{"formula": "Cu3Ni2Mg", "sg": "R-3m", "xc": "DFT (PBEsol)", "remark": "without LO-TO splitting", "top zone-centre optical mode [cm^-1]": 354}
{"formula": "Sn2AuPd3Sb6(0001)", "sg": "R-3", "case": "11.3-Å-thick slab", "xc": "PET-OMAD-S (machine-learned potential)", "surface energy σ [J m⁻²]": 0.7}
{"formula": "magnesium titanate", "sg": "P-1", "xc": "hybrid DFT (HSE06)", "cell volume per atom [Å3/atom]": 14, "measured": "MgTiO3 (R-3): volume = 10.26 Å³/atom (diffraction)"}
{"formula": "ZnRh2Ge(110)", "sg": "Fm-3m", "case": "10.6-Å-thick slab", "xc": "DFT (PBEsol)", "surface energy σ [J m⁻²]": 1.4}
{"formula": "Ni3CuO4", "sg": "Fmmm", "xc": "DFT (r2SCAN)", "formation energy [eV atom⁻¹]": -1.0}
{"formula": "ScYCSe(11-20)", "sg": "R3m", "case": "7.1-Å-thick slab", "xc": "HISS", "remark": "doubtful: it includes the strain energy of another functional's geometry", "surface energy σ [J m⁻²]": 1.3}
{"formula": "RbSbF3Br", "sg": "P-1", "case": "P at the Sb position (P(Sb)), 1/6 substitution", "xc": "hybrid DFT (HSE06)", "calculated largest energy gap near the Fermi level [eV]": 4.710, "calculated occupied-unoccupied gap [eV]": 4.710}
{"formula": "CdPbBr2I2", "sg": "C2/m", "case": "ultrathin sheet, 4 ML", "xc": "N12", "conduction band minimum below the vacuum level [eV]": 3.7}